Task: estimate the SCAN result for AlGaIn2O6 in #187 (-0.8% axial strain in the [0001] direction).
Answer: electron effective mass 0.24 electron masses

Task: estimate the PBEsol result for alpha-Zr in P63/mmc (+1% uniaxial strain along [0001]) (remark: without LO-TO splitting).
Answer: highest zone-center phonon 159 cm⁻¹

Q: What does SevenNet-l3i5 (machine-learned potential) give for Pb2HfSnO6 in R3m?
A: The lowest optical phonon at the zone centre (negative if imaginary) is -89.81 cm⁻¹.

Task: estimate the PBE result for CsCl-type ClRb (+3.6% axial strain in the [110] direction).
Answer: energy relative to the unstrained cell 1.842 meV/atom and uniaxial stress, positive in tension 0.504 GPa

Task: estimate the PET-OMAD-S (machine-learned potential) result for C2TaTi in #166 (+1.2% axial strain in the [1-100] direction).
Answer: energy relative to the unstrained cell 1.674 meV/atom and uniaxial stress, positive in tension 4.295 GPa

Q: What does SevenNet-0 (machine-learned potential) give for simple cubic As?
A: The volume is 20 Å³ per atom.
When As (R-3m) is measured, the volume is 21.53 Å³/atom (diffraction).

Task: estimate the PBEsol result for CrO4Ti in #31.
Answer: density 4.241 g/cm³, mean distance to the nearest neighbour 1.879 Å, lattice constant a 2.910 Å, lattice constant b 9.230 Å, lattice constant c 4.777 Å and mean distance from the Cr site to its 6 nearest neighbours 1.905 Å

Task: estimate the r2SCAN+rVV10 result for CdSn3O4 in Pmm2 (at 4.5 GPa) (remark: doubtful).
Answer: density of states within about 0.2 eV of the Fermi level 0.090 states/eV per atom

Task: estimate the PBE result for Ca2CoO7Si2 in #113 (spin polarisation off).
Answer: energy relative to the ferromagnetic start 1804 meV per Co atom

Q: What does PET-OMAD-S (machine-learned potential) give for MgW in #65 ((001) in-plane biaxial strain of -0.75%)?
A: The volume is 16 Å³ per atom.
Experiment gives unstrained MgW (P2/c) a volume of 32.58 Å³/atom (diffraction).

Task: estimate the PBEsol+D3(BJ) result for ordered Na0.5Li0.5S in #164.
Answer: formation energy -1.0 eV per atom

Task: estimate the PBEsol result for CdZnS2 in P3m1.
Answer: density 4.588 g/cm³, mean distance to the nearest neighbour 2.372 Å, lattice constant a 3.935 Å, lattice constant c 6.528 Å and mean distance from the S site to its 4 nearest neighbours 2.426 Å

Q: What does PBE give for S4TiV in #164 (fixed TiSnS4 cell)?
A: The magnetic moment is 0.2 μB per atom.

Q: What does HSE06@PBE give for K3ZnCl5 in I4/mcm?
A: The calculated band gap is 5.7 eV.

Task: estimate the PBEsol result for CuF12FePt2 in #2.
Answer: formation energy -1.5 eV per atom

Task: estimate the PBEsol result for AlAsGaSb in #25 (-0.75% axial strain in the [100] direction).
Answer: lattice constant a 4.183 Å, lattice constant b 4.153 Å, lattice constant c 5.917 Å, density 4.740 g/cm³, mean distance to the nearest neighbour 2.521 Å and shortest distance from Sb to its first shell of neighbours 2.609 Å